First-principles data

At the r2SCAN+rVV10 level, Cd5Hg5Te2S8 (Pmc2_1, no. 26) shows a mean atomic volume of 26.9 Å3/atom.

At the r2SCAN level, Rb2CaCdF6 (I4/m) shows a mean atomic volume of 17.3 Å3/atom.

According to r2SCAN+rVV10, NaLaCO4 (Pnma) has a mean atomic volume of 11.4 Å3/atom.

According to r2SCAN, YAlH6 (R-3m) has a mean atomic volume of 8.4 Å3/atom.

According to r2SCANh, α-iron(III) oxide has a mean atomic volume of 10.0 Å3/atom. As measured, it has a volume of 10.04 Å³/atom (diffraction).

At the r2SCAN level, In4Pt8Hf8Sb4H (P2, no. 3) (spin-unpolarized) shows a mean atomic volume of 20.6 Å3/atom.

According to HSE06, ecandrewsite (zinc metatitanate) has a mean atomic volume of 10.3 Å3/atom.

According to r2SCAN, SnZnMgO4 (I-42d, no. 122) has a mean atomic volume of 11.4 Å3/atom.

At the r2SCAN level, Ga3Cu12Ni (P4/mmm, no. 123) shows a mean atomic volume of 11.9 Å3/atom.

According to r2SCAN, Zr35La (P-6m2, no. 187) has a mean atomic volume of 23.8 Å3/atom.

At the r2SCAN level, IrCs20As3S16F8 (C2, no. 5) shows a mean atomic volume of 35.9 Å3/atom.

At the r2SCAN+rVV10 level, Au4KCs4Br (P4/mmm, no. 123) shows a mean atomic volume of 35.5 Å3/atom.

At the r2SCAN level, ZrSc2N (Immm, no. 71) shows a mean atomic volume of 18.4 Å3/atom.

At the r2SCAN level, chalcopyrite Ga2AsP (I-42d) shows a mean atomic volume of 21.4 Å3/atom.

At the r2SCAN+rVV10 level, tungsten telluride (R3m, no. 160) shows a mean atomic volume of 26.0 Å3/atom.

At the HSEsol level, Al6Mg9Na8SiP16 (P1, no. 1) shows a mean atomic volume of 20.4 Å3/atom.